Simulation summary

AgPdSr2 (P4/mmm), La-for-Sr substitution (LaSr), 1 in every 16 substituted by v2-sregTM -> density of states within about 0.4 eV of the Fermi level 0.535 states/eV per atom
CrCoP2(001) surface (P21/m), 17.3 Å thick film by GGA-PBEsol -> surface energy 2.2 J/m2
ordered In0.25Ga0.75Te0.25Se0.75 (P3m1), Sb-for-Se substitution (SbSe) (site 2 of 3), 1 in every 12 substituted by r2SCAN+D3(BJ) -> substitution energy 1.7 eV
GaTe (R-3m), atomically thin sheet, 3-layer-thick film by r²SCAN -> calculated band gap 1.0 eV; vs experimental value: GaTe (C2/m): band gap = 1.67 eV (nanostructure, 4 layers, room-temperature photoluminescence peak)
Co2YP2 (P-3m1) by AM05 -> density of states within about 0.4 eV of the Fermi level 0.678 states/eV per atom
filled skutterudite Pt4BaGe12, Zn-for-Pt substitution (ZnPt), 1 in every 8 substituted by rev-vdW-DF2 (remark: doubtful) -> substitution energy 1.5 eV
HfRhAs (Pnma), (010) surface, 7.8 Å film by r²SCAN -> density of states within about 0.2 eV of the Fermi level 0.497 states/eV per atom
Ti6MoCu (I4/mmm), (100) surface, 8.6 Å film by GGA-PBEsol -> density of states within about 0.2 eV of the Fermi level 1.066 states/eV per atom
Ti2GeO6 (P42/mnm), (001) surface, 13.2 Å film by HSE -> ionization energy 6.9 eV
ordered Mg0.2Hg0.8Se (I-4m2) by GGA-PBEsol -> formation energy -0.4 eV/atom
W5TaAs6 (Amm2) by GGA-PBEsol -> formation energy 0.0 eV/atom
CrNaCs2F6(110) surface (Fm-3m), 6.1 Å thick film by HSEsol -> ionization energy 6.4 eV
Zn4Cd2SeTe5 (P3m1), neutral Te vacancy defect (VTe) (site 2 of 5), 36-atom supercell, elemental reference states by GGA-PBEsol -> formation energy 3.0 eV
B5SbAs4(11-20) surface (R3m), 6.9 Å thick film by HSE -> calculated band gap 1.1 eV
spinel Rh2CdO4, neutral Rh antisite on the Cd site (RhCd), calculated in a cell of 28 atoms by mBJ -> net spin moment of the cell 3 μB, largest spin moment on one atom 2.335 μB
Ni4AuIn (F-43m), Zn substituting for Au, 1 in 4 by HSE (remark: not the ground state; doubtful) -> density of states within about 0.4 eV of the Fermi level 0.634 states/eV per atom
ordered KTa0.75Nb0.25O3 (Im-3m), neutral native O interstitial (O_i), calculated in a cell of 40 atoms by HSE -> calculated widest gap near the Fermi level 3.098 eV, calculated gap between filled and empty levels 3.098 eV
Ni5PtCoFe (P4/mmm), neutral Fe vacancy defect (VFe), 32-atom supercell, elemental reference states by r²SCAN (remark: doubtful: it includes the strain energy of another functional's geometry) -> formation energy 2.1 eV
NbAlO4(010) surface (C2/c), 10.1 Å thick film by SOGGA -> electron affinity 4.0 eV
rhombohedral perovskite CuLaO3, Cl-for-O substitution (ClO), 1 in every 24 substituted by GGA-PBEsol (remark: doubtful) -> substitution energy 2.0 eV
MgCd2SSe2 (Cmc21), (010) surface, 10.9 Å film by TASK -> ionization energy 6.2 eV
SnPt3 (P63/mmc) by PET-MAD-S 1.6 (machine-learned potential) -> volume 16 Å³/atom; vs experimental value: SnPt3 (Pm-3m): volume = 16.00 Å³/atom (diffraction)
TaAu3Se2S2 (Cmm2) by GGA-PBEsol -> longitudinal speed of sound in a polycrystal 2.859 km/s, transverse speed of sound in a polycrystal 1.570 km/s, elastic Debye temperature 175.8 K
chalcopyrite CuBSe2 (I-42d) by MACE-MPA-0 (machine-learned potential) -> bulk modulus 89 GPa